At the PBE+D3(BJ) level, PbSi3C4 (space group #25) shows an atomic volume of 12.1 Å^3/atom.

According to MACE-MPA-0 (machine-learned potential), TiHgCO (space group #156) has an atomic volume of 15.1 Å^3/atom.

At the DFT (PBE) level, β-Ge3N4 (space group P63/m) (+3% biaxial strain in the (0001) plane) shows an atomic volume of 13.4 Å^3/atom.

At the PET-OMAD-S (machine-learned potential) level, InGaAlN3 (space group Cc) (-1.2% biaxial strain in the (100) plane) shows an atomic volume of 12.1 Å^3/atom.

At the PET-OMAD-S (machine-learned potential) level, PbSiGe2 (space group Ima2) (C2 order) shows an atomic volume of 26.0 Å^3/atom.

Experiment gives S (Fddd) a volume of 25.78 Å³/atom (diffraction). According to DFT (r2SCAN), sulfur (S) (space group #221) has an atomic volume of 16.9 Å^3/atom.

At the PBE+D3(BJ) level, WMo3S8 (space group Imm2) (-1.5% biaxial strain in the (010) plane) shows an atomic volume of 16.9 Å^3/atom.

In the lab, VN (Fm-3m) shows a volume of 8.82 Å³/atom (293 K, diffraction). According to MS2, zinc-blende VN (space group F-43m) has an atomic volume of 10.8 Å^3/atom.

At the DFT (PBE) level, AlCuSiSe4 (space group #39) shows an atomic volume of 23.6 Å^3/atom.

At the DFT (PBEsol) level, YCoGa5 (space group P4/mmm) (at 6 GPa) shows an atomic volume of 15.9 Å^3/atom.

At the DFT (PBE) level, YSc2In2N5 (space group Cm) (-2% biaxial strain in the (001) plane) shows an atomic volume of 12.5 Å^3/atom.

According to PET-OMAD-S+D3(BJ) (machine-learned potential), InSbNP (space group #156) (biaxially strained by +2% in the (0001) plane) has an atomic volume of 21.0 Å^3/atom.